Calculated properties

When La$_3$Si$_5$Y$_2$ in C2/c, monoclinic is calculated with r2SCAN, the largest atomic moment is 0.07 μB, the magnetisation is 0.01 T, the size of the spin polarisation at Fermi level is 8 % and the lead of parallel spins over the best other order is 8 meV per magnetic atom. We ran r2SCAN on BaSe$_4$SnZn in P4/nbm, tetragonal and found that its volume is 30.3 Å³/atom. When Al$_4$Ge$_3$ in Amm2, orthorhombic is calculated with r2SCAN, the volume is 19.4 Å³/atom. When NaN3 in R-3m is calculated with r2SCAN, the energy of formation is -0.13 eV/atom. In the lab, NaN3 (R-3m) shows a formation enthalpy of 21.7 kJ/mol (298.15 K). We ran r2SCAN on MoN$_3$Y$_2$ in Immm, orthorhombic and found that its volume is 13.6 Å³/atom. When OP in P$\bar{1}$, triclinic is calculated with HSE06, the theoretical least direct gap is 1.40 eV. When KLiTiF5 in P4/nmm is calculated with r²SCAN+U, the bulk modulus is 51 GPa. We ran r2SCAN on In$_2$SnTi in Pbam, orthorhombic and found that its volume is 22.5 Å³/atom. We ran r²SCAN+U on Hf$_2$NiO$_6$Sr in Cmcm, orthorhombic and found that its theoretical least direct gap is 3.83 eV. We ran r²SCAN+rVV10 on K4HgP2 in R-3m and found that its energy of formation is -0.48 eV/atom. We ran r2SCAN on GeS$_2$ in Fd$\bar{3}$m, cubic and found that its volume is 19.6 Å³/atom. In the lab, GeS2 (I-42d) shows a volume of 22.88 Å³/atom (diffraction). We ran the learned potential PET-OMATPES, at its own relaxed structure and not DFT's on CeNb$_2$Sb$_4$ in P2$_1$/m, monoclinic and found that its volume in a learned potential, at its own relaxed structure is 25.58 Å³ per atom, its formation energy in a learned potential, at its own relaxed structures is -0.506 eV per atom and its energy above rivals in a learned potential, at its own relaxed structures is 139 meV per atom. When BiFNiO$_2$ in Cc, monoclinic is calculated with r²SCAN+rVV10, the volume is 12.7 Å³/atom. When Mn2IrSi in I-4m2 is calculated with r2SCAN, the density is 10.38 g/cm³, the cohesive energy is 5.03 eV/atom and the states at Fermi level is 0.461 per eV per atom. When AlLi$_3$S$_2$ in P$\bar{3}$m1, trigonal is calculated with r2SCAN, the energy of formation is -0.85 eV/atom. We ran r²SCAN+U on Mo$_3$O$_5$ in P$\bar{3}$, trigonal and found that its net moment is 0.00 μB/atom. When Sr2TiSiO6 in P212121 is calculated with r2SCAN, the density is 4.27 g/cm³, the energy above competing phases is 47 meV/atom and the cohesive energy is 6.31 eV/atom. When LiCuMgSnSe4 in I-4 is calculated with r²SCAN+rVV10, the volume is 24.4 Å³/atom. We ran PBEsol on the (311) face of BCoFe in Fmmm, orthorhombic and found that its surface energy is 2.95 J/m2. We ran r²SCAN+DMFT at 600 K with a fixed double counting, paramagnetic on Ni2Pd3Cu2Au in P4mm and found that its paramagnet's gap by DMFT is 0.0 eV, its largest instantaneous local moment along one axis by DMFT is 1.03 μB and its paramagnet's largest lasting local moment along one axis by DMFT is 0.42 μB. When Mn4Sn in I4/m is calculated with r2SCAN, the bulk modulus is 77 GPa. We ran r²SCAN+U on B$_2$FeO$_6$V in P2$_1$/c, monoclinic and found that its largest atomic moment is 4.05 μB, its magnetisation is 0.00 T and its lead of parallel spins over the best other order is -51 meV per magnetic atom. We ran r2SCAN on BiMnO$_4$ in I4$_1$/amd, tetragonal and found that its shear modulus is 37 GPa and its Young's modulus is 101 GPa. We ran r2SCAN on Co$_6$Pd$_3$Se$_8$ in R$\bar{3}$m, rhombohedral and found that its net moment is 0.00 μB/atom.